DFT results

Ag2Te3Se4 (C2/c) | r²SCAN+rVV10 | formation energy 0.03 eV atom⁻¹
Sr2Ag4Ga3Sn (P-4m2) | r2SCAN | D(E_F) 0.41 per eV per atom
Cu3As (Pmmn) | HSE06 | calculated energy gap 0.00 eV
Sc2CuGa3 (Fmmm) | r2SCAN | Sc 3d orbital occupancy per atom 1.9 | Sc 3d-band center vs. E_F (occupied states) -1.92 eV | Cu 3d orbital occupancy per atom 9.7 | Cu 3d-band center vs. E_F (occupied states) -3.41 eV | Ga 4s orbital occupancy per atom 1.1 | Ga 4s-band center vs. E_F (occupied states) -7.04 eV
Bi2HgF12 (P-1) | HSE06 | calculated energy gap 3.54 eV
La2RuIr3P4 (P-4m2) | r2SCAN | ρλ along the worst axis 52.4 ×10⁻¹⁶ Ω m²
Ba2Mn3O8 (C2/m) | r²SCAN+U | elastic constant C44 63.0 GPa | elastic constant C55 66.0 GPa | elastic constant C66 15.3 GPa | elastic constant C15 11.8 GPa | elastic constant C25 5.0 GPa | elastic constant C35 -5.9 GPa
Ta4MnFe3 (P4/mmm) | r2SCAN | d ln μ/d ln V of the magnetic moment μ 2.45 | K 222 GPa
SrInF5 (C2/c) | HSE06 | calculated min. direct gap 7.40 eV | calculated fundamental gap including spin–orbit effects 7.34 eV
Y2IrCu (P4/mmm) | r2SCAN | Y 4d partial density of states at the Fermi level per eV per Y atom 0.62 | Ir 5d partial density of states at the Fermi level per eV per Ir atom 0.34 | Cu 3d partial density of states at the Fermi level per eV per Cu atom 0.12
14H-SiC (P3m1) | r2SCAN | avg. Bader vol. (Si) 4.3 Å^3 | avg. Bader vol. (C) 16.4 Å^3
Zr2NiIr (Pmn2_1) | r2SCAN | average QTAIM charge of Zr 1.59 e | average QTAIM charge of Ni -1.06 e | average QTAIM charge of Ir -2.13 e
C4H16N10O6Se (P-1) | r²SCAN+rVV10 | cell volume per atom 8.8 Å^3/atom [measured: volume 9.23 Å³/atom (120 K, diffraction)]
SrCuAg (P-6m2) | r2SCAN | formation energy -0.14 eV atom⁻¹
Ru2Si3 (Pbcn) | r2SCAN | energy above the convex hull 0.0 meV per atom | cohesive energy of the solid 5.94 eV atom⁻¹ | D_calc 6.93 g/cm³ [measured: density 6.96 g/cm³ (orthorhombic, X-ray density)]
Rb3Ba2NpO6 (C2/m) | r²SCAN shifted to the HSE06 gap | refractive index n (λ → ∞) 1.82 | electronic contribution to the dielectric constant 3.30 | index of refraction n for 589 nm light 1.85 | birefringence in the long-wavelength limit 0.054 | birefringence value (Δn) at λ = 589 nm 0.061 | Abbe number 30
Y6Se5 (C2/m) | r²SCAN+rVV10 | imaginary dielectric function ε_2 (interband only) at 3 eV 3.6 | imaginary dielectric function ε_2 (interband only) at 5 eV 4.4
SnO2 (I4/m) | r²SCAN shifted to the HSE06 gap | photon energy hν at the 1 per micron onset of direct absorption 4.38 eV | calculated optical absorption onset relative to E_g 0.71 eV | photon energy hν at the 10 per micron onset of direct absorption 5.03 eV | α at 589 nm (direct transitions only) 0.00 per μm | ideal PCE at 0.5 μm absorber thickness (direct transitions only) 0.0 %
NbFeGa (Imma) | r2SCAN | elastic constant C44 112 GPa | elastic constant C55 102 GPa | elastic constant C66 101 GPa
GaSnSbO6 (P-31c) | r2SCAN | calculated min. direct gap 1.95 eV | calculated fundamental gap including spin–orbit effects 1.95 eV
Y3Co2Al7 (R-3m) | r2SCAN | formation energy -0.50 eV atom⁻¹
PrCoGe2 (Cmcm) | r2SCAN | shortest Co–Ge distance 2.29 Å | shortest Pr–Ge distance 3.16 Å
Fe2CoGaN (P4/mmm) | r2SCAN | plasma frequency 3.25 eV | rms band velocity at the Fermi level 2.78 ×10⁵ m/s | bulk resistivity × electron mean free path 15.4 ×10⁻¹⁶ Ω m² | plasma frequency along the direction where it is lowest 2.77 eV | max. plasma freq. 3.47 eV | figure of merit ρλ along the optimal transport axis 13.3 ×10⁻¹⁶ Ω m²
C6H6BiCl4N3 (P-1) | r²SCAN+rVV10 | cell volume per atom 14.5 Å^3/atom [measured: volume 15.19 Å³/atom (200 K, diffraction)]